Within LDA, IrNbSi(001) surface [Pnma] (thickness t = 3.6 Å) is found to have a theoretical band gap of 0.00 eV.

Ca6AsNSb2 [Fm-3m] was studied in HSE06+D3(BJ), where its theoretical band gap equals 1.23 eV.

zinc-blende Si0.5Sn0.5 was studied in HSE06@PBE, where its theoretical band gap equals 0.96 eV.

ZrSi2N4 [Cc] was studied in HSE06@PBE, where its theoretical band gap equals 3.07 eV.

aluminum niobate (AlNbO4) [Cmmm] was studied in HSE06, where its theoretical band gap equals 2.87 eV.

ZnMg2CdS3Se [Cm] was studied in HSE06, where its theoretical band gap equals 3.13 eV.

Within HSEsol, perovskite barium stannate is found to have a theoretical band gap of 2.38 eV. When it is measured, the band gap is 3.1 eV (perovskite).

The (110) surface of Li2GeO3 [Cmc21] (9.5 Å film) was studied in PBE, where its theoretical band gap equals 3.57 eV. In the lab, bulk Li2GeO3 (Cmc21) shows an optical gap of 6.0 eV.

Within B3LYP, the (100) surface of TiGeO4 [Cmmm] (12.8 Å film) is found to have a theoretical band gap of 3.51 eV.

Within PBE, CuAu-type BiNa(110) surface (thickness t = 12.0 Å) is found to have a theoretical band gap of 0.00 eV. In the lab, bulk BiNa (L1_0, P4/mmm) shows a band gap of 0 eV (a metal, no gap).

Y2ScGaN4 [Cm] was studied in rev-vdW-DF2, where its theoretical band gap equals 0.76 eV.

A free-standing 2D crystal of tungstenite (tungsten disulfide) [P63/mmc] (thickness of 2 layers) was studied in LAK, where its theoretical band gap equals 1.63 eV. Experimentally, WS2 (P63/mmc) has an optical gap of 2.01 eV (nanostructure, 1 layer, photoluminescence).

WMo3Se2Te6 [Pm] was studied in HSE03, where its theoretical band gap equals 1.02 eV.

beta-indium monoselenide [P63/mmc] was studied in HSE06@PBE, where its theoretical band gap equals 0.99 eV. In experiments on InSe (P63/mmc), the band gap is 1.34 eV (single crystal, 17 K, optical absorption edge).

A (111) film of Au (about 7 Å thick, with Ni for the outermost Au) was studied in RPBE, where its theoretical band gap equals 0.00 eV.

ordered AlAs0.8Sb0.2(100) surface [I-4m2] (thickness t = 4.1 Å) was studied in HSE06, where its theoretical band gap equals 2.06 eV.